First-principles data

YTa2 [Fd-3m, no. 227]; PBE; calculated band gap: 0.00 eV
CoMnO3 [C2/m, no. 12]; r2SCAN; calculated band gap: 0.00 eV
AcSn2Br7 [Cmc2_1, no. 36]; HSE06; calculated band gap: 3.78 eV
TlBi2O4Br [P4/mmm, no. 123]; DD-RSH-CAM with spin-orbit coupling; calculated band gap: 2.45 eV
Al3RhO6 [R-3, no. 148]; HSE06; calculated band gap: 4.46 eV
TaPdGa [F-43m, no. 216]; r2SCAN; calculated band gap: 0.73 eV
CdNb2O6 [C2/m]; HSE06; calculated band gap: 4.82 eV
AgMnCl3 [R3c, no. 161]; r2SCAN; calculated band gap: 3.33 eV
TlSrTaO4 [Cmcm, no. 63]; HSE06; calculated band gap: 3.59 eV
Ca2ThHfO6 [P21/c]; r2SCAN; calculated band gap: 5.44 eV
Al2TeO6 [R3, no. 146]; HSE06; calculated band gap: 4.81 eV
K3BCl6 [C2/m, no. 12]; HSE06; calculated band gap: 4.20 eV
NaBa2InO2(O2)2 [C2, no. 5]; HSE06; calculated band gap: 3.56 eV
Na5CuO2Se [P4/mmm, no. 123]; HSE06; calculated band gap: 2.93 eV
KNbS3 [Cmcm]; HSEsol; calculated band gap: 0.95 eV
YbNi4B [P6/mmm]; r2SCAN; calculated band gap: 0.00 eV
La2MgPdO6 [R-3], start: r²SCAN; GW (G0W0@r²SCAN); calculated band gap: 3.67 eV
Ra2OSe [P4/nmm, no. 129]; HSE06; calculated band gap: 2.92 eV
NiAs-type ScTe [P6_3/mmc, no. 194]; r2SCAN; calculated band gap: 0.00 eV
sulvanite Cu3NbTe4 [P-43m, no. 215]; HSE06; calculated band gap: 1.54 eV
NaBeAlO3 [Cc, no. 9]; r2SCAN; calculated band gap: 5.33 eV
Cs4Hf5O12 [P-3m1, no. 164]; r²SCANh; calculated band gap: 5.23 eV
Y3CoNi8 [R-3m, no. 166]; r2SCAN; calculated band gap: 0.00 eV
CaFeCrO4 [Pnma]; r²SCAN+U; calculated band gap: 1.15 eV
K2PtAs2 [Pbca, no. 61]; r2SCAN; calculated band gap: 1.10 eV
Li7CuF9 [C2]; r2SCAN; calculated band gap: 1.35 eV
rhombohedral LaWN3; DD-r²SCANH with spin-orbit coupling; calculated band gap: 1.85 eV; vs lab value: band gap 1.2 eV (powder)
PbSb2O6-type MnSb2O6; r²SCAN+rVV10; calculated band gap: 1.28 eV; vs lab value: MnSb2O6 (P321): band gap 1.78 eV (nanostructure, photoacoustic spectroscopy)
CsInP2 [P21]; r²SCAN+rVV10; calculated band gap: 1.69 eV
Cu2CdSiSe4 [I-42m, no. 121]; HSEsol; calculated band gap: 1.55 eV
Ca3Fe2O6 [I4/mmm, no. 139]; r2SCAN; calculated band gap: 1.87 eV
NaBa2O [Cmme, no. 67]; HSE06; calculated band gap: 0.00 eV